DFT results

* cubic tungstic oxide, biaxial ε_∥ = -0.5%, (001) plane: GW (G₀W₀@PBE) calculated band gap 1.1 eV; vs measured: unstrained WO3 (phase not stated): band gap = 2.8 eV (orthorhombic)
* tetragonal Ca2ScVO6 (space group #87), biaxial ε_∥ = -1%, (001) plane: HSE06 hybrid DFT calculated band gap 2.9 eV
* cubic aluminium antimonide, biaxial ε_∥ = -2.4%, (001) plane: GW (G₀W₀@PBE) calculated band gap 1.5 eV; vs measured: unstrained AlSb (zincblende, F-43m): band gap = 1.62 eV
* monoclinic Ga2Al2NSb3 (space group #6): HSEsol calculated band gap 0.0 eV
* monoclinic NaLaZn2Cd2P4 (space group #6), under uniaxial strain of +3% in the [010] direction: TASK calculated band gap 1.3 eV
* Li2RhAlO4 (space group P-3m1): HSE06 hybrid DFT calculated band gap 3.2 eV
* trigonal GeBi3SbTe7 (space group #156), biaxial ε_∥ = -3%, (0001) plane: HSE06@PBE calculated band gap 0.5 eV
* orthorhombic PbSrTi2O6 (space group #38), at the lattice parameters of BaSrTi2O6: TPSS calculated band gap 1.9 eV; vs measured: Pb0.5Sr0.5TiO3 (alloy): optical gap = 3.55 eV (film)
* orthorhombic PtCuAsS2 (space group #36), under uniaxial strain of -2.4% in the [010] direction: DFT (PBEsol) calculated band gap 0.0 eV
* monoclinic ordered Hf0.5Ti0.5WSi2 (space group #6): DFT-LDA calculated band gap 0.0 eV
* defect chalcopyrite mercury selenogallate, biaxial ε_∥ = -3%, (110) plane: WC calculated band gap 0.9 eV; vs measured: unstrained HgGa2Se4 (I-4): band gap = 1.95 eV (300 K, unpolarized, optical absorption)
* rhombohedral Cs2CdSeSO6 (space group #160): DFT (PBEsol) calculated band gap 3.3 eV
* ordered W0.5Mo0.5Te2, free-standing 2D crystal, biaxial in-plane strain ε = +1%: DFT (PBEsol) calculated band gap 0.0 eV
* smithsonite (ZnCO3) (space group R-3c), -3.6% uniaxial strain along [0001]: DFT (PBEsol) calculated band gap 3.7 eV
* wurtzite cadmium(II) sulfide: r2SCAN meta-GGA calculated band gap 1.6 eV; vs measured: band gap = 2.42 eV
* monoclinic BaPI (space group #9), biaxial ε_∥ = +2.4%, (010) plane: GLLB-SC (remark: doubtful: the k-points may have missed a band edge, or a crossing of bands) calculated band gap 1.1 eV
* Pt3NiGe2Si2 (space group Pm), -4.5% biaxial strain in the (001) plane, other dimensions held: DFT (PBE) calculated band gap 0.0 eV
* Heusler MnRu2Si (space group Fm-3m), +3% biaxial strain in the (001) plane, other dimensions held: DFT (PBE) calculated band gap 0.0 eV
* AgIn (space group P-3m1), +3% biaxial strain in the (0001) plane, other dimensions held: r2SCAN+SOC calculated band gap 0.0 eV
* trigonal LaAgOSe (space group #156): DFT (PBE) (remark: doubtful: the gap is so narrow that the bands may be crossed or inverted) calculated band gap 0.1 eV
* cubic ordered Hf0.75Ti0.25C (space group #221): WC calculated band gap 0.0 eV
* tetragonal Pb2HfSnO6 (space group #99): rev-vdW-DF2 calculated band gap 2.4 eV
* orthorhombic Fe3NiB2 (space group #63), biaxial ε_∥ = -2%, (001) plane: DFT-LDA calculated band gap 0.0 eV
* SnGeSi4 (space group P-1), -1.5% uniaxial strain along [010]: HSE03 calculated band gap 0.7 eV